Simulation summary

At the GGA-PBEsol level, GeSn₆C in P3m1 shows a V/N of 28.1 Å^3/atom.

According to GGA-PBEsol, SrFeCoSi₂ in F222 has a V/N of 16.1 Å^3/atom.

According to HSE, LuWO₄ in Cmmm has a V/N of 12.6 Å^3/atom.

At the MS-PBEl level, ordered Cd₀.₂₅Zn₀.₇₅Se in P4̄m2 (-1.5% biaxial strain in the (110) plane) shows a V/N of 24.3 Å^3/atom.

At the r2SCAN+rVV10 level, infinite-layer CaFeO₂ in P4/mmm shows a V/N of 11.7 Å^3/atom. In experiments on it, the volume is 12.69 Å³/atom (diffraction).

According to HSE, Ti₂MnB₂ in Cmmm has a V/N of 10.3 Å^3/atom.

At the vdW-DF3-opt2 level, HgPb₂Br₄ in C2/m shows a V/N of 36.7 Å^3/atom.

According to TM, VCu₃ in Pm3̄m has a V/N of 12.3 Å^3/atom.

At the HSE level, Cd₂MgHg₂ZnS₆ in Cm shows a V/N of 24.2 Å^3/atom.

At the r²SCAN level, ZrCuGa in P6̄m2 shows a V/N of 16.5 Å^3/atom.

At the HSE level, CsNaSe in P42/mmc shows a V/N of 40.9 Å^3/atom. When CsNaSe (P4/nmm) is measured, the volume is 33.56 Å³/atom (diffraction).

At the r2SCAN+D3(BJ) level, Nb₃MoS₈ in R3m shows a V/N of 18.9 Å^3/atom.